crystal; space group; case; functional; result; experiment
Zn₃CdO₄; P3m1; -; PET-OMat-S (machine-learned potential); lowest optical phonon frequency at Γ (imaginary shown as negative) 50.18 cm-1; -
hexagonal close-packed rhenium; -; +1% (112̄0) biaxial strain; EAM (force field); lowest optical phonon frequency at Γ (imaginary shown as negative) 123.4 cm-1; -
MoHf₂N₃; P3̄m1; -; PET-MAD-S 1.6 (machine-learned potential); lowest optical phonon frequency at Γ (imaginary shown as negative) 96.94 cm-1; -
half-Heusler PtScSb; F4̄3m; -; PET-OMat-S (machine-learned potential); lowest optical phonon frequency at Γ (imaginary shown as negative) 146.1 cm-1; -
rorisite (CaFCl); P4/nmm; at 5 GPa; DFT (PBEsol); "lowest optical phonon frequency at Γ (imaginary shown as negative) 158.8 cm-1; mean high-frequency relative permittivity 3.249; direction-averaged n(0) 1.802; birefringence Δn (ne − no) -0.032"; CaFCl (P4/nmm) at ambient pressure: refractive index = 1.635 (at 589 nm, along c)
Zn₂Th; P6/mmm; strained +1.2% in shear between [11̄00] and [112̄0]; DFT (PBEsol); lowest optical phonon frequency at Γ (imaginary shown as negative) 111.1 cm-1; -
rhombohedral barium metatitanate; R3m; -1.2% (0001) biaxial strain; PET-OMat-S+D3(BJ) (machine-learned potential); lowest optical phonon frequency at Γ (imaginary shown as negative) 169.3 cm-1; -
NbTaLa₂O₈; C2; -; MACE-MPA-0 (machine-learned potential); lowest optical phonon frequency at Γ (imaginary shown as negative) 76.92 cm-1; -
Ga8NAs4Sb3; P3m1; -; PET-OMat-S (machine-learned potential); lowest optical phonon frequency at Γ (imaginary shown as negative) -48.50 cm-1; -
PbZrO₃ (lead(II) zirconate); P4mm; +2% biaxial strain parallel to (001), zero out-of-plane strain; PET-MAD-S 1.6 (machine-learned potential); lowest optical phonon frequency at Γ (imaginary shown as negative) -68.16 cm-1; -
Al₂AsSb; P4̄m2; -2% uniaxial strain parallel to [110]; DFT (PBE); lowest optical phonon frequency at Γ (imaginary shown as negative) 79.10 cm-1; -
K2TlBiCl6; Fm-3m; -; PET-OMAD-S (machine-learned potential); lowest optical phonon frequency at Γ (imaginary shown as negative) -63.32 cm-1; -